First-principles data

* In<sub>2</sub>Ga<sub>4</sub>PAs<sub>5</sub> in Pmm2, no. 25, uniaxially strained by -1.2% along [001]: evGW0@PBEsol theoretical energy gap 1.00 eV
* ScPdP in P-62m, no. 189: vdW-DF-C09 theoretical energy gap 0.00 eV
* Rb<sub>2</sub>K<sub>2</sub>HgP<sub>2</sub> in R-3m, no. 166: HLE17 theoretical energy gap 1.68 eV
* HgZn<sub>2</sub>STe<sub>2</sub> in I-4m2, no. 119: HSE06 hybrid DFT theoretical energy gap 1.03 eV
* Hf<sub>3</sub>S<sub>4</sub>Se<sub>2</sub> in P3m1, no. 156: DD-RSH-CAM theoretical energy gap 1.49 eV
* Li<sub>2</sub>HgSnSeTe<sub>3</sub> in Cm, no. 8, uniaxially strained by +0.8% along [010]: DD-r2SCANH theoretical energy gap 1.42 eV
* Au<sub>10</sub>InSn in C2/m, no. 12: HSE06 hybrid DFT theoretical energy gap 0.00 eV
* Al2GaInN4 in No. 121, (001) plane strained biaxially by -1.2%: HSE03 theoretical energy gap 2.95 eV
* WMoTe4 in P-6m2: DSH theoretical energy gap 1.27 eV
* CdC<sub>2</sub>N<sub>2</sub>Se<sub>2</sub> in C2/c, no. 15: GW (G0W0@r2SCAN) theoretical energy gap 4.23 eV
* Sc<sub>2</sub>AgGa<sub>3</sub> in P3m1, no. 156: HSE06 hybrid DFT theoretical energy gap 0.00 eV
* Ca<sub>3</sub>CoO<sub>6</sub> in C2/m, no. 12: HSE06 hybrid DFT theoretical energy gap 0.00 eV
* MgSiPAs in Cc, no. 9: PBEsol+SOC theoretical energy gap 1.11 eV
* rutile IrO<sub>2</sub>: HSEsol+SOC theoretical energy gap 0.00 eV; vs measured: band gap = 0 eV (rutile, metallic, no gap)
* MgPdCuGe in F-43m, no. 216: WC theoretical energy gap 0.00 eV
* KNaPb<sub>2</sub>Br<sub>6</sub> in R3, no. 146, uniaxially strained by +0.8% along [1-100]: HSE06 hybrid DFT theoretical energy gap 3.49 eV
* LiNbSeO<sub>6</sub> in R3, no. 146, using the LiNbTeO<sub>6</sub> cell parameters: DD-RSH-CAM theoretical energy gap 3.31 eV
* InGeGaSe3 in Fmm2: BEEF-vdW theoretical energy gap 0.00 eV
* AgCdAsS<sub>4</sub> in I-4, no. 82, using the AgZnAsS<sub>4</sub> cell parameters: GW (G0W0@r2SCAN) theoretical energy gap 2.70 eV
* AlNi<sub>4</sub>Sb in F-43m, no. 216: DFT-LDA theoretical energy gap 0.00 eV
* ZnIn2SnAs4 in I-42m: DFT (PBEsol) theoretical energy gap 0.00 eV
* 2H-InCuO2 in P63/mmc: r2SCAN0 theoretical energy gap 2.65 eV
* AlInW<sub>2</sub>O<sub>8</sub> in P-3m1, no. 164: MGGAC theoretical energy gap 4.46 eV
* Sr2Pb in Fm-3m: HSE06 hybrid DFT theoretical energy gap 0.76 eV
* TiNbTaN<sub>3</sub> in Cm, no. 8: HSE06 hybrid DFT theoretical energy gap 0.00 eV
* Sc<sub>3</sub>GeTe<sub>2</sub> in P-3m1, no. 164, using the Y<sub>3</sub>GeTe<sub>2</sub> cell parameters: HISS+SOC theoretical energy gap 0.00 eV
* H<sub>2</sub>As<sub>2</sub>ZrO<sub>6</sub> in P-3, no. 147: HSE06+D3 theoretical energy gap 6.39 eV
* LaWN<sub>3</sub> in Pmc2<sub>1</sub>, no. 26: HSE06 hybrid DFT theoretical energy gap 1.14 eV; vs measured: LaWN3 (R3c): band gap = 1.2 eV (powder)
* K<sub>3</sub>Au<sub>3</sub>H<sub>4</sub>F<sub>2</sub> in Cm, no. 8: HISS theoretical energy gap 3.82 eV
* Mg<sub>3</sub>Zn<sub>3</sub>S<sub>4</sub>Te<sub>2</sub> in P3m1, no. 156: r2SCANh theoretical energy gap 1.22 eV
* monoclinic Ga<sub>2</sub>O<sub>3</sub>: HSE06 hybrid DFT theoretical energy gap 4.20 eV; vs measured: band gap = 4.6 eV (beta, monoclinic, powder, 300 K, diffuse reflectance)
* B4P3Sb in Amm2, -0.75% uniaxial strain along [100]: HSE06 hybrid DFT theoretical energy gap 0.94 eV